DFT results

rhombohedral CdGaBiSe in R3m, No. 160 by PBEsol (remark: without LO-TO splitting) => highest optical phonon frequency at Γ 215 cm⁻¹
rhombohedral ordered Cd0.25Zn0.75O in R3m, No. 160, -0.8% biaxial strain in the (11-20) plane by HSE06 => calculated smallest valence-to-conduction band gap at the same k-point 1.674 eV, strain energy per atom 1.064 meV atom⁻¹, mean in-plane stress (negative in compression) -1.636 GPa; vs lab value: Cd0.25Zn0.75O (alloy, P63mc): band gap = 2.46 eV (film, near-band-edge luminescence)
orthorhombic ZrCu2Ni2Ga in Imm2, No. 44, -1% biaxial strain in the (001) plane by PET-OMat-S (machine-learned potential) => strain energy per atom 1.406 meV atom⁻¹, mean in-plane stress (negative in compression) -1.723 GPa
cubic Ru4Cu3NiP4 in P-43m, No. 215, on the lattice of Ru4NiPd3P4 by SevenNet-0 (machine-learned potential) => lowest Γ-point phonon frequency excluding acoustic modes (imaginary reported as negative) 42.54 cm⁻¹
monoclinic GeSiN2O in Cm, No. 8, +1% biaxial strain in the (001) plane by PBEsol on HSE06 bands with spin–orbit coupling => orientation-averaged electron mobility at 300 K 204.7 cm2/V·s, mean electron mobility in the plane of strain at 300 K 195.8 cm2/V·s, μ_n (300 K, normal to strain plane) 222.6 cm2/V·s
Si3GeC6 in Cm, +0.75% biaxial strain in the (100) plane by PET-MAD-S 1.6 (machine-learned potential) => volume per atom 10.2 Å³ per atom
tetragonal ordered Mg0.6Zn0.4S in I-4m2, No. 119 by r²SCAN => ⟨ε_∞⟩ 4.366, static refractive index n(0) averaged over directions 2.089
cubic LiPbSb in F-43m, No. 216 by vdW-DF3-opt2 (remark: doubtful: the cell is unstable against strain in DFT) => C11 36.01 GPa, C12 29.53 GPa, C44 -7.85 GPa
rhombohedral ordered GaP0.5Sb0.5 in R3m, No. 160, -1.2% biaxial strain in the (0001) plane by PBEsol => strain energy per atom 3.157 meV atom⁻¹, mean in-plane stress (negative in compression) -1.777 GPa
hexagonal Ba3SrGa4Si4 in P-6m2, No. 187 by HSE06 => ΔE_f -0.48 eV/atom
tetragonal AuPdCuSn in I-4m2, No. 119 by rev-vdW-DF2 (remark: doubtful: it relaxed to a cell whose proportions differ from the given one's by over 8%) => ΔE_f -0.08 eV/atom
tetragonal ZrAlSe in P4/nmm, No. 129, on the lattice of ZrGaSe by HISS => density of states within about 0.2 eV of the Fermi energy 0.284 states/eV per atom
monoclinic SnHfSi2O7 in C2, No. 5 by r²SCAN => volume per atom 12.7 Å³ per atom
orthorhombic K2Li4BiAs in Pmm2, No. 25 by MACE-MPA-0+D3(BJ) (machine-learned potential) => Hill-averaged shear modulus G_H 13.55 GPa, VRH-averaged elastic modulus E 33.95 GPa, maximum zone-centre vibrational frequency of the computational cell 421.5 cm⁻¹, mixing energy relative to KLi2As and KLi2Bi in the Pmmn structure 12.10 meV atom⁻¹, Poisson's ratio (Voigt–Reuss–Hill average) 0.253, longitudinal wave velocity of the polycrystalline aggregate 3.528 km/s
Hf2N2Se in Immm by PBEsol => static dielectric constant κ 26.2
monoclinic Na2TlInBr4 in P2/m, No. 10 by HSE06 => calculated smallest valence-to-conduction band gap at the same k-point 3.412 eV
orthorhombic Cu2SiS3 in Imm2, No. 44 by PBEsol => Hill-averaged shear modulus G_H 37.35 GPa, VRH-averaged elastic modulus E 98.93 GPa, Poisson's ratio (Voigt–Reuss–Hill average) 0.325, longitudinal wave velocity of the polycrystalline aggregate 5.940 km/s, v_t (polycrystal) 3.028 km/s
cubic NbIrSi in F-43m, No. 216 by optB88-vdW => calculated smallest valence-to-conduction band gap at the same k-point 0.921 eV
MgTaN2 in P4/mmm by AM05+SOC => calculated band gap 0.00 eV
tetragonal Ca4BiTe2Cl in I4/mmm, No. 139 by PBEsol => ΔE_f -1.55 eV/atom
tetragonal Mo2Si in I4/mcm, No. 140 by r2SCAN+D3(BJ)+SOC => density of states within about 0.4 eV of the Fermi energy 0.681 states/eV per atom
orthorhombic ZnPt2In in Cmcm, No. 63 by PBEsol => lowest Γ-point phonon frequency excluding acoustic modes (imaginary reported as negative) 31.82 cm⁻¹
cubic Ta5Mo3 in Im-3m, No. 229 by EAM (force field) => longitudinal wave velocity of the polycrystalline aggregate 4.677 km/s, v_t (polycrystal) 2.360 km/s, elastic Debye temperature θ_D 306.3 K
Hf5ZrO6 in P-6 by PBEsol => longitudinal wave velocity of the polycrystalline aggregate 5.755 km/s, v_t (polycrystal) 3.317 km/s, elastic Debye temperature θ_D 474.9 K